First-principles data

SevenNet-l3i5 (machine-learned potential) predicts that trigonal SnSi2Ge3 in P3m1, No. 156 (remark: without LO-TO splitting) has an ω_max(Γ) of 332 cm-1.
GGA-PBEsol predicts that monoclinic ordered NiGe0.375Si0.625 in Pm, No. 6 (-2.25% biaxial strain in the (001) plane) has a mean atomic volume of 12.0 Å³/atom.
AM05 predicts that cubic lithium zinc nitride in P-43m, No. 215 has a m_h* (harmonic average over directions) of 0.425 mₑ.
DFT-LDA gives trigonal Pb2HgSe3 in P-3m1, No. 164 (remark: doubtful: the cell is unstable against strain in DFT) a G_Hill of 11.58 GPa, an E_Hill of 32.77 GPa, a second-order elastic constant C11 of 85.68 GPa, a second-order elastic constant C12 of 57.28 GPa, a second-order elastic constant C13 of 51.97 GPa and a second-order elastic constant C33 of 83.47 GPa.
GGA-PBEsol gives tetragonal ordered CdSe0.5Te0.5 in P-4m2, No. 115 (-2.4% biaxial strain in the (001) plane) a strain component in the direction normal to (001) of 3.338 %.
PW91 predicts that cubic ordered K0.5Na0.5ZnF3 in Fm-3m, No. 225 (+3% uniaxial strain along [001]) has a calculated electronic band gap of 3.76 eV.
rSCAN gives RbCdBr3 in P63/mmc a ΔE_f of -1.52 eV per atom. When RbCdBr3 (Pnma) is measured, the formation enthalpy is -727 kJ/mol (by solution calorimetry).
r2SCAN+rVV10 gives B2 CoFe a DOS within ~0.2 eV of E_F of 0.326 states/eV per atom, a mean Fermi velocity ⟨v_F⟩ of 6.931 10⁵ m/s, a spin polarization around the Fermi energy of -20.53 %, a G_Hill of 117.7 GPa, an E_Hill of 296.1 GPa and a second-order elastic constant C11 of 311.0 GPa.